Computed values

crystal	space group	functional	calculated band gap [eV]	expt.
Mg$_{2}$CdF$_{6}$	P4$_{2}$/mnm	HSE06	7.0	-
K2ZnSe2	Ibam	HSE06	3.3	band gap 3.4 eV (powder, diffuse reflectance)
LaIrO	Cmcm	r2SCAN	0.0	-
Cs$_{2}$Sr$_{2}$S$_{3}$	R$\bar{3}$m	optB86b-vdW	1.4	-
Cd$_{2}$NbSbO$_{7}$	Imma	HSE06	3.4	-
LiAlSi$_{2}$C$_{3}$	Cmc2$_{1}$	HSE06	3.2	-
TlYW2O8	C2/c	r2SCAN+rVV10	3.4	-
ordered CuGa$_{0.75}$Al$_{0.25}$Te$_{2}$	C2	HSE06	1.5	CuGa0.75Al0.25Te2 (alloy, I-42d): band gap 1.34 eV (nanostructure)
Sc$_{10}$Pt$_{4}$Cu$_{3}$Ag$_{3}$Sn$_{6}$Sb$_{4}$	P2	HSE06	0.0	-
silver orthovanadate	I$\bar{4}$2m	HSE06	2.0	-
TlYO$_{2}$	R$\bar{3}$m	HSE06	2.3	-
magnesium orthovanadate	Cmce	HSEsol	5.1	optical gap 3.85 eV (fundamental absorption boundary, optical absorption)
AgIn3Sb2Te2	P-4m2	HSE06	0.5	-
LuBiO4	C2/c	HSE06+D3	2.4	-
ordered Rb$_{0.5}$Na$_{0.5}$CaI$_{3}$	C2/m	r2SCAN+rVV10	4.0	-
Ba$_{3}$RuO$_{5}$	P4/mmm	HSE06	0.0	-